Calculated properties

POI3 [No. 31] by HSE06+D3 => length of lattice vector a 11.78 Å, cell parameter along the b axis 6.147 Å, c lattice constant 5.642 Å, ρ_calc 3.476 g/cm3, mean distance to the closest neighbouring atom 2.036 Å
Ba3GeAlSn2 [Imm2], -4.5% uniaxial strain along [100] by r²SCAN => length of lattice vector a 4.374 Å, cell parameter along the b axis 5.302 Å, c lattice constant 20.63 Å, ρ_calc 5.199 g/cm3, mean distance to the closest neighbouring atom 3.018 Å, shortest Al–neighbor distance in the first coordination shell 2.498 Å
ordered Sr0.5Ca0.5F2 [No. 123], -1% biaxial strain in the (001) plane by HSE06 => length of lattice vector a 3.942 Å, c lattice constant 17.10 Å, ρ_calc 3.818 g/cm3, mean distance to the closest neighbouring atom 2.424 Å, shortest Sr–neighbor distance in the first coordination shell 2.473 Å, longest Sr bond length in the first coordination shell 2.475 Å
GeBi2Te4 [No. 166] by r2SCAN+rVV10 => length of lattice vector a 4.331 Å, c lattice constant 42.06 Å, ρ_calc 7.299 g/cm3, mean distance to the closest neighbouring atom 3.025 Å, shortest Ge–neighbor distance in the first coordination shell 2.996 Å, longest Ge bond length in the first coordination shell 2.996 Å; vs lab value: a = 4.324, c = 41.38 Å (hexagonal), density 7.512 g/cm³ (trigonal, X-ray density)
CsReF6 [R-3] by GGA-PBEsol => length of lattice vector a 8.018 Å, c lattice constant 8.005 Å, ρ_calc 4.841 g/cm3, mean distance to the closest neighbouring atom 2.044 Å; vs lab value: a = 7.853 Å (single crystal, 293 K, single-crystal XRD)
SrCoPdO6 [No. 162], +2% uniaxial strain along [0001] by r²SCAN => length of lattice vector a 4.975 Å, c lattice constant 11.09 Å, ρ_calc 4.877 g/cm3, mean distance to the closest neighbouring atom 1.963 Å, shortest Co–neighbor distance in the first coordination shell 1.844 Å, longest Co bond length in the first coordination shell 1.844 Å
RbCuWO4 [No. 82] by HSE06 => length of lattice vector a 5.917 Å, c lattice constant 7.868 Å, ρ_calc 4.785 g/cm3, mean distance to the closest neighbouring atom 1.995 Å, shortest Rb–neighbor distance in the first coordination shell 2.997 Å, longest Rb bond length in the first coordination shell 3.249 Å
Co3Ga2 [No. 123] by r²SCAN (remark: doubtful) => length of lattice vector a 2.858 Å, c lattice constant 14.18 Å, ρ_calc 9.069 g/cm3, mean distance to the closest neighbouring atom 2.455 Å
PdAu2Zn5 [No. 139], at 12 GPa by r²SCAN => length of lattice vector a 4.127 Å, c lattice constant 12.95 Å, ρ_calc 12.46 g/cm3, mean distance to the closest neighbouring atom 2.593 Å, shortest Zn–neighbor distance in the first coordination shell 2.576 Å, longest Zn bond length in the first coordination shell 2.918 Å
Sr2Ca2AsBiO [No. 107] by r²SCAN => length of lattice vector a 4.725 Å, c lattice constant 16.85 Å, ρ_calc 4.903 g/cm3, mean distance to the closest neighbouring atom 2.762 Å, shortest Sr–neighbor distance in the first coordination shell 2.551 Å, longest Sr bond length in the first coordination shell 3.419 Å
UIrAl [No. 189] by GGA-PBEsol => length of lattice vector a 6.799 Å, c lattice constant 4.076 Å, ρ_calc 13.96 g/cm3, mean distance to the closest neighbouring atom 2.703 Å; vs lab value: a = 6.958 Å (295 K)
Gd2BiO2 [I4/mmm], -1% biaxial strain in the (001) plane by GGA-PBEsol => length of lattice vector a 3.832 Å, c lattice constant 13.58 Å, ρ_calc 9.248 g/cm3, mean distance to the closest neighbouring atom 2.492 Å, shortest O–neighbor distance in the first coordination shell 2.235 Å, longest O bond length in the first coordination shell 2.235 Å; vs lab value: unstrained Gd2BiO2 (I4/mmm): a = 3.918 Å (powder)
LiSc2BiO6 [No. 146], -0.75% biaxial strain in the (0001) plane by HSE06 => length of lattice vector a 5.315 Å, c lattice constant 14.46 Å, ρ_calc 5.661 g/cm3, mean distance to the closest neighbouring atom 2.052 Å, shortest Li–neighbor distance in the first coordination shell 2.071 Å, longest Li bond length in the first coordination shell 2.071 Å
Ba2CoZnO2S2 [No. 156], +2.4% biaxial strain in the (0001) plane by r²SCAN => length of lattice vector a 4.149 Å, c lattice constant 11.64 Å, ρ_calc 4.738 g/cm3, mean distance to the closest neighbouring atom 2.190 Å, shortest O–neighbor distance in the first coordination shell 1.838 Å, longest O bond length in the first coordination shell 1.880 Å
IrCo2Cu2Al [No. 44], at 3 GPa by GGA-PBEsol => length of lattice vector a 4.115 Å, cell parameter along the b axis 4.900 Å, c lattice constant 7.134 Å, ρ_calc 10.72 g/cm3, mean distance to the closest neighbouring atom 2.392 Å, shortest Al–neighbor distance in the first coordination shell 2.395 Å
Fe3Co4Pd3 [No. 156] by r²SCAN => length of lattice vector a 2.634 Å, c lattice constant 21.03 Å, ρ_calc 9.492 g/cm3, mean distance to the closest neighbouring atom 2.541 Å
Pt3TeS3Se2 [No. 156] by r2SCAN+D3(BJ) => length of lattice vector a 3.699 Å, c lattice constant 15.23 Å, ρ_calc 8.900 g/cm3, mean distance to the closest neighbouring atom 2.472 Å
CuS [C2/m] by r²SCAN => length of lattice vector a 6.568 Å, cell parameter along the b axis 3.385 Å, c lattice constant 6.095 Å, ρ_calc 5.098 g/cm3, mean distance to the closest neighbouring atom 2.251 Å, cell angle beta (conventional cell) 113.2 degrees; vs lab value: CuS (covellite, P63/mmc): density 4.6 g/cm³
Mg2LaSmCu4 [P-6m2], +0.5% uniaxial strain along [0001] by GGA-PBEsol => length of lattice vector a 4.561 Å, c lattice constant 8.682 Å, ρ_calc 6.286 g/cm3, mean distance to the closest neighbouring atom 2.759 Å, shortest Sm–neighbor distance in the first coordination shell 2.836 Å, longest Sm bond length in the first coordination shell 3.365 Å
ZnAl2SnN4 [No. 6] by r²SCAN => length of lattice vector a 5.283 Å, cell parameter along the b axis 3.237 Å, c lattice constant 5.579 Å, ρ_calc 5.119 g/cm3, mean distance to the closest neighbouring atom 1.918 Å, cell angle beta (conventional cell) 90.01 degrees
MnFe3PtNi3 [No. 44], +0.5% biaxial strain in the (001) plane by r²SCAN => length of lattice vector a 3.728 Å, cell parameter along the b axis 3.744 Å, c lattice constant 14.05 Å, ρ_calc 10.05 g/cm3, mean distance to the closest neighbouring atom 2.529 Å, shortest Fe–neighbor distance in the first coordination shell 2.501 Å
Ba4Ga3Ge [No. 25] by r²SCAN => length of lattice vector a 4.428 Å, cell parameter along the b axis 4.984 Å, c lattice constant 12.66 Å, ρ_calc 4.940 g/cm3, mean distance to the closest neighbouring atom 3.064 Å
ScIn3AlN5 [No. 44], +1% biaxial strain in the (001) plane by HSE06 => length of lattice vector a 3.465 Å, cell parameter along the b axis 3.464 Å, c lattice constant 23.64 Å, ρ_calc 5.694 g/cm3, mean distance to the closest neighbouring atom 2.079 Å, shortest N–neighbor distance in the first coordination shell 1.953 Å
Al2SSe2 [No. 109], at 2 GPa by HSE06 => length of lattice vector a 6.864 Å, c lattice constant 10.92 Å, ρ_calc 3.149 g/cm3, mean distance to the closest neighbouring atom 2.273 Å
Nb5Ru [No. 65] by r²SCAN => length of lattice vector a 4.612 Å, cell parameter along the b axis 13.78 Å, c lattice constant 3.230 Å, ρ_calc 9.150 g/cm3, mean distance to the closest neighbouring atom 2.775 Å, shortest Nb–neighbor distance in the first coordination shell 2.758 Å
Cu4Co8Sn3Si [No. 166], at 8 GPa by GGA-PBEsol => length of lattice vector a 4.026 Å, c lattice constant 39.60 Å, ρ_calc 9.945 g/cm3, mean distance to the closest neighbouring atom 2.396 Å, shortest Sn–neighbor distance in the first coordination shell 2.477 Å, longest Sn bond length in the first coordination shell 2.860 Å
SrAuAs [No. 187], at 2 GPa by r²SCAN => length of lattice vector a 4.451 Å, c lattice constant 12.64 Å, ρ_calc 8.262 g/cm3, mean distance to the closest neighbouring atom 2.812 Å, shortest Sr–neighbor distance in the first coordination shell 3.293 Å, longest Sr bond length in the first coordination shell 3.360 Å
ZrHf4Co [No. 123], +1.2% uniaxial strain along [001] by r²SCAN => length of lattice vector a 3.159 Å, c lattice constant 12.10 Å, ρ_calc 11.88 g/cm3, mean distance to the closest neighbouring atom 2.919 Å, shortest Zr–neighbor distance in the first coordination shell 3.159 Å, longest Zr bond length in the first coordination shell 3.244 Å
C6H4S4 [P21/c] by r2SCAN+D3(BJ) => length of lattice vector a 13.66 Å, cell parameter along the b axis 3.896 Å, c lattice constant 17.96 Å, ρ_calc 1.788 g/cm3, mean distance to the closest neighbouring atom 1.307 Å, cell angle beta (conventional cell) 127.5 degrees
Na2SiMoN4 [No. 82] by HSE06 => length of lattice vector a 5.169 Å, c lattice constant 8.080 Å, ρ_calc 3.478 g/cm3, mean distance to the closest neighbouring atom 1.936 Å, shortest Mo–neighbor distance in the first coordination shell 1.835 Å, longest Mo bond length in the first coordination shell 1.835 Å
Ga5N2P2As [No. 44], +1% uniaxial strain along [010] by r²SCAN => length of lattice vector a 3.651 Å, cell parameter along the b axis 3.689 Å, c lattice constant 24.84 Å, ρ_calc 5.098 g/cm3, mean distance to the closest neighbouring atom 2.191 Å, shortest P–neighbor distance in the first coordination shell 2.312 Å
Bi2SbGaS6 [R3m] by r2SCAN+D3(BJ) => length of lattice vector a 3.856 Å, c lattice constant 55.20 Å, ρ_calc 5.618 g/cm3, mean distance to the closest neighbouring atom 2.661 Å, shortest Ga–neighbor distance in the first coordination shell 2.443 Å, longest Ga bond length in the first coordination shell 2.739 Å